compound & space group & system & experimental value & method & remark & result \\
\hline
Cd2ZnS3 & P63mc & - & - & GW (G0W0 from r²SCAN) & - & theoretical smallest direct gap 2.490 eV \\
SrNiF6 & R-3m & -4.5% biaxial strain in the (11-20) plane & - & DFT (r2SCAN) & - & strain normal to the (11-20) plane 4.407 % \\
RbAgSi2 & P4/mmm & - & - & AM05 & - & mean electron mass 0.55 m_e \\
CdSnGeZnO4 & Pm & - & - & DFT (PBEsol) & - & bulk modulus 61 GPa \\
Ti2Ta2C3 & C2/m & on the lattice of Cr2Ta2C3 & - & optB86b-vdW & - & density of states within about 0.2 eV of the Fermi level 0.202 states/eV per atom \\
Ge2STe3 & Cm & -0.8% biaxial strain in the (001) plane & - & HSE06+D3(BJ) & - & theoretical band gap 0.23 eV \\
Rb2AuCl & R-3m & - & - & BLYP & - & lowest optical phonon at the zone centre (negative if imaginary) 45.06 cm⁻¹; mean electronic relative permittivity 2.757; long-wavelength refractive index (mean over directions) 1.661; birefringence (extraordinary less ordinary index) -0.047 \\
Ti3MoCuNi & I4/mmm & - & - & DFT (r2SCAN) & - & lattice constant a 4.428 Å; lattice constant c 17.73 Å; density 6.915 g/cm³; mean distance to the nearest neighbour 2.632 Å; shortest distance from Cu to its first shell of neighbours 2.633 Å; longest distance from Cu to its first shell of neighbours 3.132 Å \\
Cd5S3Te2 & C2 & - & - & Stillinger-Weber (force field) & - & shear modulus (Hill average) 29.35 GPa; Young's modulus (Hill average) 74.09 GPa; highest zone-centre vibration of the computed cell 364.6 cm⁻¹; Poisson's ratio (Hill average) 0.262; longitudinal speed of sound in a polycrystal 4.112 km/s; transverse speed of sound in a polycrystal 2.336 km/s \\
SrZn2InSi & I4mm & - & - & OFR2 & doubtful: it includes the strain energy of another functional's geometry & energy of formation -0.32 eV/atom \\
Al2WO6 & P-31m & at 7.5 GPa & - & DFT (r2SCAN) & - & lattice constant a 4.714 Å; lattice constant c 4.236 Å; density 6.800 g/cm³; mean distance to the nearest neighbour 1.879 Å; shortest distance from W to its first shell of neighbours 1.914 Å; longest distance from W to its first shell of neighbours 1.914 Å \\
Mo2Ru3Ni & P3m1 & - & - & r²SCAN+rVV10 & - & volume 13.7 Å³/atom \\
Mg2SeTe & R-3m & - & - & DFT-LDA & without LO-TO splitting & top optical phonon 308 cm-1 \\
Zr2RuAl3 & R-3m & - & - & DFT-LDA & - & density of states within about 0.2 eV of the Fermi level 0.846 states/eV per atom \\
SrCdCu4O6 & Pmm2 & +3.6% biaxial strain in the (001) plane, other dimensions held & - & DFT (r2SCAN) & - & mean distance to the nearest neighbour 1.997 Å; shortest distance from Cd to its first shell of neighbours 2.270 Å; longest distance from Cd to its first shell of neighbours 2.567 Å \\
V2TiWS8 & Pmm2 & - & - & DFT-LDA & - & net moment 0.08 μB/atom \\
CoNiAgIr & Pmm2 & +1% uniaxial strain along [010] & - & hybrid DFT (HSE06) & - & density of states within about 0.2 eV of the Fermi level 0.333 states/eV per atom; spin polarisation near the Fermi level -16.08 %; largest spin moment on one atom 2.351 μB; energy relative to the unstrained cell 1.063 meV/atom; uniaxial stress, positive in tension 2.458 GPa \\
CaRhNiSi2 & I-4m2 & +2.4% uniaxial strain along [110], other dimensions held & - & DFT (r2SCAN) & - & density of states within about 0.2 eV of the Fermi level 0.567 states/eV per atom; energy relative to the unstrained cell 5.143 meV/atom; uniaxial stress, positive in tension 4.014 GPa \\
Cd3ZnTe4 & P-4m2 & - & - & BLYP & - & energy of formation -0.51 eV/atom \\
uzonite (tetraarsenic pentasulfide) & - & at 4 GPa & - & HSE06+D3(BJ) & without LO-TO splitting & top optical phonon 417 cm-1 \\
KAlH2 & Cmcm & - & - & hybrid DFT (HSE06) & - & theoretical smallest direct gap 1.801 eV \\
MgRh2NiC & P4/mmm & -1.6% biaxial strain in the (110) plane & - & LAK & - & density of states within about 0.2 eV of the Fermi level 0.238 states/eV per atom \\
CaScZn4 & Pmmm & -1% biaxial strain in the (001) plane & - & hybrid DFT (HSE06) & - & theoretical band gap 0.00 eV \\
TiMoSi2C4 & P3m1 & - & - & hybrid DFT (HSE06) & - & theoretical band gap 0.00 eV \\
PbCdSe2 & R-3m & - & - & PET-MAD-S 1.6 (machine-learned potential) & - & energy of formation -0.67 eV/atom \\
NaS & C2/m & - & NaS (R-3m): volume = 26.23 Å³/atom (diffraction) & PBEsol+D3 & - & volume 20.0 Å³/atom \\
Ga4BAs5 & I-4m2 & - & - & BLYP+D3(BJ) & - & volume 21.3 Å³/atom \\
CaGa3Al & I4mm & - & - & DFT (PBEsol) & - & theoretical band gap 0.00 eV \\
MgCd5S6 & Cm & -1.2% biaxial strain in the (010) plane & - & DFT (r2SCAN) & - & lattice constant a 7.067 Å; lattice constant b 12.54 Å; lattice constant c 7.067 Å; density 4.379 g/cm³; mean distance to the nearest neighbour 2.494 Å; shortest distance from Cd to its first shell of neighbours 2.527 Å \\
Mg3Ga2O6 & R3m & -2.4% biaxial strain in the (0001) plane, other dimensions held & - & TASK & - & theoretical band gap 4.93 eV \\
Zn2PtAg & Pmmm & - & - & DFT (PBEsol) & without LO-TO splitting & top optical phonon 191 cm-1 \\
MgRh5 & R32 & +2.4% biaxial strain in the (0001) plane & - & r²SCAN+SOC & - & density of states within about 0.2 eV of the Fermi level 1.411 states/eV per atom; energy relative to the unstrained cell 18.13 meV/atom; mean in-plane stress, positive in tension 8.087 GPa \\